First-principles data

HSE06 gives a neutral missing Pt atom in a sheet of Pt₂MnSe₆ (27-site supercell, all Δμ = 0 relative to the elemental phases) (remark: doubtful: it includes the strain energy of another functional's geometry) an energy of formation of 3.65 eV.

HSE06 predicts that Si at the Al position (site 6 of 6) in monoclinic Al₂PSb (Cm) (sublattice concentration 1/18) has a calculated largest energy gap near the Fermi level of 1.256 eV and a calculated ε(lowest unoccupied) − ε(highest occupied) of 0.000 eV.

MACE-MPA-0 (machine-learned potential) predicts that α-Sn (Fd-3m) has a V/N of 35.8 Å3/atom. As measured, Sn (Fd-3m) has a volume of 34.19 Å³/atom (diffraction).

HSE06+D3(BJ) predicts that a neutral missing Pt atom (next to 1 S and 5 Se) in monoclinic Pt₂TaS₂Se₄ (Cm) (calculated in a cell of 27 atoms) has an average DOS within approximately ±0.4 eV of the Fermi level of 0.191 states/eV per atom.

HSE06 gives a (010)-oriented surface of monoclinic CuYSTe (P2₁/c) (11.0 Å thick film) a CBM depth below vacuum of 4.50 eV.

vdW-DF3-opt2 gives a (001)-oriented surface of monoclinic SrP₂ (P2₁/c) (5.9 Å thick film) a calculated smallest direct gap of 0.508 eV. In the lab, bulk SrP2 (P21/c) shows a smallest direct gap of 1.5 eV (UV-vis spectroscopy).

HSE06 gives a neutral Ga vacancy in Ba5Au2Ga (I4/mcm) (32-atom cell, from the pure elements) (remark: doubtful: it includes the strain energy of another functional's geometry) an energy of formation of 1.04 eV.

r2SCAN gives rhombohedral ZnSr₃Hg₄O₈ (R3̄m) an E_f of -1.57 eV/atom.

HSE06 gives the (100) surface of BaNi2SnSb (P4/nmm) (4.5 Å film) a work function φ of 3.43 eV.

PBEsol gives monoclinic Cu₂Au₄Ba₃ (C2/m) an elastic-constant Debye temperature T_D of 167.9 K.

PET-MAD-S 1.6 (machine-learned potential) predicts that tetragonal GaVHf (P4/nmm) has an E_f of -0.44 eV/atom.

r2SCAN gives W substituting for Pd in PdTe2 (P-3m1) (1 in 9) (remark: doubtful: a missing or small moment may come from starting with too little spin, or none) a substitutional energy of 2.30 eV.

PET-MAD-S 1.6 (machine-learned potential) gives a neutral missing Ga atom (site 5 of 7) in triclinic Ga₇InP₂As₆ (P1) (32-site supercell, all Δμ = 0 relative to the elemental phases) an energy of formation of 4.08 eV.

LDA gives BaPdAg2 (R-3m) an E_f of -0.23 eV/atom.

LDA predicts that the (010) surface of Ti5V3C2N2 (Cm) (6.8 Å film) (remark: doubtful: it includes the strain energy of another functional's geometry) has a surface formation energy of 2.98 J m-2.

SG4 gives tetragonal In₈AuAg₃ (P422) an E_f of -0.09 eV/atom.